Simulation summary

## AlAsGa4P4 (Imm2)
PET-OMat-S (machine-learned potential) results
volume: 21.4 Å³ per atom

## Cs2HfNa2S4 (C222)
MACE-MPA-0 (machine-learned potential) results
volume: 34.6 Å³ per atom

## AgCu6Ni (P2/m), at 7.5 GPa
r2SCAN+rVV10 results
volume: 11.4 Å³ per atom

## hexagonal HgO
HSE06+D3 results
volume: 17.3 Å³ per atom
experiment: HgO (Imm2): volume = 16.13 Å³/atom (diffraction)

## CrF4Sr (I4/mcm), spins alternating (101) planes
GGA-PBEsol results
volume: 14.5 Å³ per atom
experiment: CrF4Sr (I4/mcm): volume = 14.64 Å³/atom (diffraction)

## AlCl5H2 (P1)
rev-vdW-DF2 results
volume: 22.7 Å³ per atom

## triclinic Ag2Mo2O7, -2% biaxial strain in the (100) plane
r2SCAN+rVV10 results
volume: 12.9 Å³ per atom
experiment: unstrained Ag2Mo2O7 (P-1): volume = 13.37 Å³/atom (diffraction)

## Ni3Te4 (C2/m), at 4.5 GPa
SevenNet-0 (machine-learned potential) results
volume: 19.4 Å³ per atom

## Sn2GePb (I-42d)
r²SCAN results
volume: 33.3 Å³ per atom

## AgF6KPt (P312), +1% biaxial strain in the (0001) plane
r²SCAN results
volume: 17.4 Å³ per atom

## ramsdellite-type O2Ti, -1% biaxial strain in the (100) plane
HSE results
volume: 11.2 Å³ per atom
experiment: unstrained O2Ti (Pnma): volume = 11.43 Å³/atom (diffraction)

## ClLi4N (R-3m), +1.5% biaxial strain in the (10-10) plane
WC results
volume: 13.0 Å³ per atom